Within HSE06 hybrid DFT, Na$_{2}$Se$_{3}$Si (Cmc2$_{1}$) is found to have a calculated smallest direct gap of 3.430 eV and a hole mass (harmonic mean over directions) of 1.002 m_e.
CaPbSr (Pnma) (sheared by +2.4% between the [010] and [001] axes) was studied in r²SCANh, where its calculated smallest direct gap equals 0.936 eV.
C20H16Br2 (P-1) (-1.6% biaxial strain in the (001) plane) was studied in rVV10, where its calculated smallest direct gap equals 2.952 eV.
C$_{2}$H$_{6}$Zn (P2$_{1}$/c) was studied in HSE06+D3, where its calculated smallest direct gap equals 5.677 eV.
Within r2SCAN meta-GGA, O$_{3}$PbZr (P2$_{1}$/m) (under uniaxial strain of +1.2% in the [010] direction) is found to have a calculated smallest direct gap of 3.519 eV.
ordered In$_{0.4}$Ga$_{0.2}$Al$_{0.4}$P (I-4m2) was studied in r²SCAN+SOC, where its calculated smallest direct gap equals 1.817 eV.
K4Na2AsBi (P-6m2) was studied in sX-LDA, where its calculated smallest direct gap equals 0.151 eV.
MgPb$_{4}$S$_{3}$Se$_{2}$ (I4mm) (sheared by +4.5% between the [100] and [001] axes) was studied in HSE06 hybrid DFT (remark: doubtful: the cells may differ in a second way, such as a distortion that only some of them made, so their differences needn't come from the stated change), where its calculated smallest direct gap equals 1.103 eV, its energy relative to the unstrained cell equals -0.696 meV/atom and its shear stress equals 0.187 GPa.
Cd4MgHgBe2Te8 (Imm2) was studied in PBE0, where its calculated smallest direct gap equals 2.340 eV.
Within HISS+SOC, Cs2WCl4I2 (I4/mmm) (remark: doubtful) is found to have a calculated smallest direct gap of 1.780 eV.
Within GW (G0W0@r²SCAN), PF3 (Ama2) is found to have a calculated smallest direct gap of 10.58 eV.
Within GW (G0W0@r²SCAN), C$_{6}$H$_{8}$B$_{2}$O$_{4}$ (P-1) ((010)-plane biaxial strain: +1.2%) is found to have a calculated smallest direct gap of 5.936 eV.
Bi$_{2}$Se$_{2}$Te (Pm) was studied in HISS+SOC (remark: doubtful: the gap is so narrow that the bands may be crossed or inverted), where its calculated smallest direct gap equals 0.076 eV. In experiments on Bi2Se2Te (alloy, R-3m), the band gap is 0.25 eV (ARPES at 10-80 K).
AuKPSe$_{3}$ (C2/m) (+2.4% strain along [100], no Poisson relaxation) was studied in GGA-PBEsol, where its calculated smallest direct gap equals 0.837 eV. Measurements on unstrained AuKPSe3 (C2/m) find a band gap of 1.93 eV (powder, 295 K, diffuse reflectance absorption edge).
Within HSE06+D3(BJ), As$_{5}$GaSe$_{6}$Te$_{3}$ (P3m1) is found to have a calculated smallest direct gap of 0.778 eV.
InS (P6$_{3}$/mmc) was studied in PBEsol+D3(BJ), where its calculated smallest direct gap equals 0.834 eV. When InS (orthorhombic, Pnnm) is measured, the smallest direct gap is 2.58 eV (single crystal, 10 K, optical absorption).